DFT results

PBEsol gives substitutional sulfur on the selenium site (S_{Se}) (6-fold site) in a sheet of Sb4Se3Te3 (1 in 6) an E_vac − E_CBM of 4.78 eV.
PBE gives neutral antisite iridium on the palladium sublattice (Ir_{Pd}) (7-fold site) in IrPd2NiGe2 [P2_1/m, #11] (24-atom cell) a density of states within about 0.4 eV of the Fermi energy of 0.475 states/eV per atom.
PET-OMat-S (machine-learned potential) gives hexagonal close-packed Pb a mean atomic volume of 32.4 A^3/atom. In experiments on Pb (P63/mmc), the volume is 29.31 Å³/atom (diffraction).
PBE+D4 predicts that an ultrathin sheet of LaBiO2I2 [P4mm, #99] (1 layer) (remark: doubtful) has an ionization energy of 6.39 eV.
HSE06@PBE predicts that a sheet of GeBiSbTe4 [R3m] (2 layers) has a calculated energy band gap of 0.78 eV. Experimentally, bulk GeBiSbTe4 (trigonal, R-3m) has a band gap of 0.2 eV.
LDA gives an ultrathin sheet of ZrSeTe [P3m1, #156] (3 layers) (remark: doubtful) an E_vac − EF of 5.13 eV.
PBEsol gives neutral antisite aluminum on the gallium sublattice (Al_{Ga}) (site 4 of 6) in Al2InGa9N12 [Cm, #8] (24-atom cell) a calculated maximum bandgap in the neighbourhood of the Fermi energy of 2.075 eV and a calculated ε(lowest unoccupied) − ε(highest occupied) of 2.075 eV.
PBE gives W3Au [Fm-3m, #225] a density of states within about 0.4 eV of the Fermi energy of 1.041 states/eV per atom.
LDA predicts that W2MoSi6(001) surface [Immm, #71] (14.5 Å film) has an E_vac − EF of 4.94 eV.
PBEsol gives Bi2O2Te [I4/mmm, #139] an E_f of -0.93 eV/atom.
PBEsol predicts that β-NiAl(110) surface (18.2 Å film) has a surface energy γ of 1.84 J m⁻².
r²SCAN predicts that a (001) film of CoAl6 (about 13 Å thick, with Ti for the outermost Al) has an E_vac − EF of 3.40 eV.